First-principles data

sillimanite (Al2SiO5) (Pnma) by DFT-PBE -> calculated minimum direct band gap 5.100 eV [measured: band gap 9.1 eV (single crystal, XPS valence edge plus core-level electron energy loss onset)]
zirconium titanium nitride (Zr6TiN7) (No. 166) by PET-OMat-S (machine-learned potential) -> bulk modulus 239 GPa
scandium yttrium aluminum arsenide (Sc2YAlAs4) (No. 47), P = 5 GPa by DFT-r2SCAN -> density of states within about 0.2 eV of the Fermi energy 0.087 states/eV per atom
spinel cadmium chromium sulfide, FM state by LAK (remark: doubtful: it includes the strain energy of another functional's geometry) -> E_form -1.06 eV atom⁻¹
indium aluminum oxide (InAlO3) (No. 8), -3% biaxial strain parallel to (001), zero out-of-plane strain by DFT-PBEsol -> calculated minimum direct band gap 2.107 eV
barium tin titanium oxide (Ba3Sn2TiO9) (No. 123), +0.8% equibiaxial strain in (100) by DFT-PBEsol -> strain-induced change in total energy 1.537 meV/atom, average in-plane stress (σxx + σyy)/2 (tensile > 0) 2.515 GPa
FeSn2 (iron distannide) (No. 69), uniaxial strain ∥ [001]: +1% by DFT-PBEsol -> volume 18.3 Å3/atom [measured: unstrained FeSn2 (I4/mcm): volume 18.97 Å³/atom (diffraction)]
NbMoN2Br2 (P-6m2) by PBE+D3(BJ) -> crystallographic density Dx 6.874 g/cm^3, average distance from each atom to its closest neighbor 2.359 Å, unit-cell edge length a 3.093 Å, unit-cell parameter c 10.98 Å, mean distance d_avg of the 6 nearest atoms from the Nb site 2.617 Å